First-principles data

LuPdIn (space group P-62m), (0001) biaxial strain, ε = -2% / PBEsol / volume: 20 A^3/atom
alpha-MnSO4 / SevenNet-0 (machine-learned potential) / volume: 13 A^3/atom [experiment: volume = 12.09 Å³/atom (diffraction)]
Si3P4 (space group P63/m) / PBE+D3 / volume: 22 A^3/atom
WMoS2Se2 (space group Cm) / GFN1-xTB (tight binding) / volume: 18 A^3/atom
Mg2SnGeO6 (space group R3), under an applied pressure of 4 GPa / MACE-MPA-0 (machine-learned potential) / volume: 11 A^3/atom
ordered Mg0.75Zn0.25O (space group P4/mmm), -4.5% strain applied along the [001] axis / rigid-ion Morse (force field) / volume: 9 A^3/atom
ordered Ge0.75Si0.25 (space group P-6m2), -2% strain applied along the [0001] axis / Tersoff (force field) / volume: 22 A^3/atom
ScInAl2As4 (space group P3m1), -0.75% biaxial strain in the (0001) plane / LDA / volume: 25 A^3/atom